Simulation summary

- B1 N4 Sc1 Y2 (Pmm2): PBE calculated minimum vertical band gap 0.289 eV
- hexagonal CdSe, +1% [0001] uniaxial strain: GW (G0W0@LDA) calculated minimum vertical band gap 1.007 eV; vs observed: unstrained CdSe (hexagonal, P63mc): band gap = 1.8 eV
- GaB2AsSb2 (Imm2): HSE06@PBE calculated minimum vertical band gap 1.871 eV
- Mo1 S2 Se2 W1 (P3m1): HSE06 calculated minimum vertical band gap 1.966 eV; vs observed: Mo1 S2 Se2 W1 (alloy, P63/mmc): optical gap = 1.74 eV (nanostructure, UV-Vis absorbance)
- BaSr2Sb2 (Cmc21): HSE06@PBE calculated minimum vertical band gap 1.141 eV
- B1 LiCl: GLLB-SC calculated minimum vertical band gap 10.53 eV; vs observed: band gap = 9.5 eV (approximate, exciton absorption not clearly separated, optical absorption)
- orthorhombic tridymite (SiO₂) (C222₁), biaxially strained by -2% in the (001) plane: HSE06@PBE calculated minimum vertical band gap 7.519 eV; vs observed: unstrained SiO2 (P42/mnm): optical gap = 8.75 eV (single crystal, 290 K, optical absorption threshold)
- Ag1 As1 Cs2 I6 (Fm-3m), P = 2 GPa: GLLB-SC calculated minimum vertical band gap 1.403 eV
- La2ScAlO6 (I4/m), +2% uniaxial strain along [100]: PBEsol calculated minimum vertical band gap 3.539 eV
- Al1 In2 O6 Sc1 (Cm), biaxially strained by -1% in the (010) plane: LDA calculated minimum vertical band gap 2.624 eV
- alumotantite (AlTaO₄), biaxially strained by -0.8% in the (010) plane: HSE06 calculated minimum vertical band gap 5.017 eV
- Cu2 Ga1 In1 O4 (P-3m1): GW (G0W0@PBE) calculated minimum vertical band gap 2.242 eV
- rock-salt InN (Fm-3m), +2.25% shear strain between [110] and [001]: LDA (remark: doubtful: the gap is so narrow that the bands may be crossed or inverted) calculated minimum vertical band gap 0.841 eV; vs observed: unstrained InN (P63mc): band gap = 0.7 eV (photoluminescence)
- ordered Mg₀.₂₅Zn₀.₇₅O (Pm), P = 2 GPa: r2SCAN calculated minimum vertical band gap 1.777 eV; vs observed: Mg0.25Zn0.75O (alloy, wurtzite, P63mc): band gap = 3.8 eV (film, 300 K, optical absorption)
- K1 Lu1 O6 Ti2 (Amm2): PBEsol+U calculated minimum vertical band gap 3.075 eV
- CdZnNb2S7 (C2): mBJ calculated minimum vertical band gap 1.116 eV
- As1 Ca1 O6 V1 (Cm): PBEsol calculated minimum vertical band gap 2.314 eV
- SnGeBi4S8 (C2/m): PBE0 calculated minimum vertical band gap 1.731 eV
- double perovskite Ba₂InTaO₆: HSE06@PBE calculated minimum vertical band gap 6.167 eV
- O6 Sn1 Sr2 Ti1 (Pmm2): LDA calculated minimum vertical band gap 2.672 eV
- Al4 As1 P2 Sb1 (Cm), +1.5% [010] uniaxial strain: PBE+D3 calculated minimum vertical band gap 1.014 eV
- Al2 As3 Ga1 (P3m1): PBEsol0 calculated minimum vertical band gap 2.556 eV
- As1 B2 Sb1 (P-4m2): HSE06 calculated minimum vertical band gap 1.591 eV
- Hf1 S6 Sn2 (P-3m1), biaxially strained by -2% in the (0001) plane: HSE06@PBE calculated minimum vertical band gap 2.496 eV
- Hf1 O8 Si2 Ti1 (Pm), biaxially strained by -1% in the (001) plane: PBE calculated minimum vertical band gap 1.756 eV
- schuetteite (Hg₃SO₆) (P3₁21): rev-vdW-DF2 calculated minimum vertical band gap 0.806 eV
- O6 Pb2 Ti1 Zr1 (Amm2): LDA+U calculated minimum vertical band gap 2.817 eV
- Bi2 S3 Sb2 Te3 (Cm): LDA calculated minimum vertical band gap 0.375 eV
- α-CsPbI₃: r2SCAN+D3(BJ) calculated minimum vertical band gap 1.529 eV
- ordered AlSe₀.₂₅S₀.₇₅ (P3m1), in the unit cell of Ga₄SeS₃: GW (G0W0@PBE) calculated minimum vertical band gap 3.261 eV
- HfSnS2Se2, sheet: HSEsol calculated minimum vertical band gap 1.024 eV
- Bi1 O6 Pb2 Sc1 (Pmm2), in the unit cell of ScPb₂NbO₆: PBEsol calculated minimum vertical band gap 0.149 eV